Simulation summary

Crystal, Space group, System, Method, Result, experiment
TaNb2N3, Cm, -, r²SCAN, length of lattice vector a 7.696 Å; unit-cell parameter b 2.947 Å; unit-cell parameter c 5.862 Å; mass density 10.44 g/cm³; average nearest-neighbor distance ⟨d_NN⟩ 2.220 Å; angle β between the conventional lattice vectors a and c 102.1 deg, -
27R-SiC, -, +1% uniaxial strain along [0001], r²SCAN, length of lattice vector a 3.076 Å; unit-cell parameter c 68.68 Å; mass density 3.195 g/cm³; average nearest-neighbor distance ⟨d_NN⟩ 1.887 Å; shortest bond length from Si to its first coordination sphere 1.886 Å; first-shell Si bond distance (max.) 1.909 Å, "unstrained SiC (27R, R3m): a = 3.073, c = 67.86 Å, density 3.21 g/cm³"
Sc2HfN2, Immm, -, r²SCAN, length of lattice vector a 3.197 Å; unit-cell parameter b 4.482 Å; mass density 7.063 g/cm³; average nearest-neighbor distance ⟨d_NN⟩ 2.212 Å; avg. distance from Hf to its 4 NNs 2.245 Å, -
PbSnSSe, No. 8, -, GGA-PBEsol, length of lattice vector a 14.28 Å; unit-cell parameter b 4.146 Å; unit-cell parameter c 8.565 Å; mass density 7.087 g/cm³; average nearest-neighbor distance ⟨d_NN⟩ 2.706 Å; angle β between the conventional lattice vectors a and c 126.1 deg, -
Mg₃CdTeS₃, No. 160, -0.5% uniaxial strain along [11-20], r²SCAN, length of lattice vector a 8.373 Å; unit-cell parameter c 10.19 Å; mass density 3.305 g/cm³; average nearest-neighbor distance ⟨d_NN⟩ 2.521 Å; shortest bond length from Mg to its first coordination sphere 2.478 Å; first-shell Mg bond distance (max.) 2.715 Å, -
N, No. 194, at 1.5 GPa, HSE06+D3, length of lattice vector a 3.405 Å; mass density 1.316 g/cm³; average nearest-neighbor distance ⟨d_NN⟩ 1.102 Å, "N2 (β, A3, P63/mmc) at ambient pressure: a = 4.04, c = 6.62 Å (40 K); N2 (β, hexagonal, P63/mmc) at ambient pressure: density 0.995 g/cm³ (X-ray)"
LiZrSe₂, No. 164, -0.75% uniaxial strain along [0001], r²SCAN, length of lattice vector a 3.748 Å; unit-cell parameter c 6.617 Å; mass density 5.283 g/cm³; average nearest-neighbor distance ⟨d_NN⟩ 2.721 Å; shortest bond length from Li to its first coordination sphere 2.717 Å; first-shell Li bond distance (max.) 2.717 Å, -
Cr₂Ta₂C₃, No. 12, +1% biaxial strain in the (010) plane, r²SCAN, length of lattice vector a 10.43 Å; unit-cell parameter b 3.003 Å; unit-cell parameter c 5.200 Å; mass density 10.85 g/cm³; average nearest-neighbor distance ⟨d_NN⟩ 2.033 Å; shortest bond length from Cr to its first coordination sphere 1.968 Å, -
h-BN, No. 194, started as P63/mmc, r2SCAN+rVV10, length of lattice vector a 2.502 Å; unit-cell parameter c 6.462 Å; mass density 2.352 g/cm³; average nearest-neighbor distance ⟨d_NN⟩ 1.445 Å; minimum pair distance r_min around B sites 1.445 Å, "a = 2.51, c = 6.69 Å (hexagonal, graphite type, 298 K), density 2.27 g/cm³ (hexagonal, ceramic, sintered)"
TiAl₂, No. 59, -, r²SCAN, length of lattice vector a 3.075 Å; unit-cell parameter b 3.776 Å; unit-cell parameter c 8.466 Å; mass density 3.441 g/cm³; average nearest-neighbor distance ⟨d_NN⟩ 2.799 Å, TiAl2 (I41/amd): density 3.512 g/cm³ (X-ray density)
NbW₂S₄Te₂, No. 8, at 1.5 GPa, r2SCAN+D3(BJ), length of lattice vector a 15.87 Å; unit-cell parameter b 3.339 Å; unit-cell parameter c 7.357 Å; mass density 7.724 g/cm³; average nearest-neighbor distance ⟨d_NN⟩ 2.478 Å; shortest bond length from Te to its first coordination sphere 2.695 Å, -
LaAgOSe, No. 129, -, r²SCAN, length of lattice vector a 4.129 Å; unit-cell parameter c 9.420 Å; mass density 7.068 g/cm³; average nearest-neighbor distance ⟨d_NN⟩ 2.582 Å, "a = 4.125, c = 9.3 Å"